DFT results

At the GGA-PBE level, Sb$_{2}$NbVO$_{10}$ (Pm, monoclinic) shows a calculated electronic band gap of 0.51 eV. According to HSE06, Pb4S3Se (R-3m) has a calculated electronic band gap of 0.73 eV. According to HSE06@PBE, an isolated sheet of ordered GaTe$_{0.5}$Se$_{0.5}$ has a calculated electronic band gap of 2.41 eV. At the r²SCAN level, a (100)-oriented surface of rutile TiO$_{2}$ (4.6 Å thick) shows a calculated electronic band gap of 3.66 eV. Experiment gives bulk TiO2 (rutile, P42/mnm) a band gap of 3.0 eV (bulk). At the HSE06@PBE level, the (0001) surface of SiGe (P63/mmc) (12.8 Å film, hydrogen-capped) shows a calculated electronic band gap of 1.54 eV. As measured, Si0.5Ge0.5 (alloy, amorphous) has an optical gap of 1.43 eV (film, hydrogenated a-Si,Ge:H, about 50 at.% Ge, magnetron sputtered, Tauc plot). At the WC level, the (100) surface of ZrCuInBi (P4/nmm) (4.2 Å film) shows a calculated electronic band gap of 0.00 eV. At the LDA level, LiCaAlF$_{6}$ (P312, trigonal) shows a calculated electronic band gap of 7.54 eV. Experimentally, LiCaAlF6 (Li2ZrF6 type, P-31c) has a band gap of 12.65 eV. According to GGA-PBEsol, a (001)-oriented film of CaBi$_{2}$ (thickness ≈ 9 Å) has a calculated electronic band gap of 0.00 eV. At the r²SCAN level, a (100)-oriented surface of ZrTa$_{4}$C$_{5}$ (C2/m, monoclinic) (9.1 Å thick) shows a calculated electronic band gap of 0.00 eV. According to PW91, the (100) surface of BaSrRuO4 (I4mm) (5.8 Å film) has a calculated electronic band gap of 0.00 eV. According to GGA-PBE, the (100) surface of HfTiO4 (P21) (14.6 Å film) has a calculated electronic band gap of 2.31 eV. In experiments on HfTiO4 (orthorhombic, Pbcn), the optical gap is 3.42 eV (nanostructure, nanocrystalline sputtered film, allowed indirect transition, optical transmission). At the HSE03 level, a (11$\bar{2}$0)-oriented film of CdS (about 8 Å thick, with selenium in place of the outermost sulfur) shows a calculated electronic band gap of 2.60 eV. According to HSEsol, a (11$\bar{2}$0)-oriented surface of Al$_{3}$PAs$_{2}$ (P3m1, trigonal) (8.0 Å thick) has a calculated electronic band gap of 1.87 eV. At the r²SCAN level, K$_{5}$Sr$_{2}$Sb$_{3}$ (I4/mmm, tetragonal) shows a calculated electronic band gap of 0.96 eV. At the PBE+D3(BJ) level, an isolated sheet of Janus SnSSe (number of layers: 2) shows a calculated electronic band gap of 0.80 eV. When SnSSe (alloy, P-3m1) is measured, the band gap is 1.59 eV (nanostructure, diffuse reflectance). At the HSEsol level, a (10$\bar{1}$0)-oriented film of WN (thickness ≈ 8 Å) shows a calculated electronic band gap of 0.00 eV. At the HSEsol level, an isolated sheet of As$_{2}$S$_{3}$ shows a calculated electronic band gap of 3.22 eV. At the HSE06@PBE level, an isolated sheet of InSbSTe$_{2}$ (R3m, rhombohedral) (1L) shows a calculated electronic band gap of 0.91 eV. At the GGA-PBE level, a (010)-oriented surface of HfZrTiN$_{3}$ (Imm2, orthorhombic) (4.4 Å thick) shows a calculated electronic band gap of 0.00 eV. At the GGA-PBE level, an isolated sheet of NbMoSe$_{4}$ (Cm, monoclinic) (number of layers: 2) shows a calculated electronic band gap of 0.00 eV. According to GGA-PBE, the (010) surface of MgZn3O4 (Cm) (8.2 Å film) has a calculated electronic band gap of 1.68 eV. Measurements on MgZn3O4 (alloy, P63mc) find a band gap of 3.83 eV (film, optical absorption). At the GLLB-SC level, a (10$\bar{1}$0)-oriented surface of beta-CuI (P6$_{3}$mc, hexagonal) (14.5 Å thick) shows a calculated electronic band gap of 3.09 eV. Experimentally, bulk CuI (F-43m) has a band gap of 2.95 eV (298 K). At the GGA-PBEsol level, the (11-20) surface of SrMgCuSb2 (P3m1) (8.9 Å film) shows a calculated electronic band gap of 0.00 eV. According to HSE06, a sheet of CdCl2 (R-3m) (2 layers) has a calculated electronic band gap of 4.97 eV. Experiment gives bulk CdCl2 (R-3m) a band gap of 6.4 eV (single crystal, near-normal-incidence reflectance).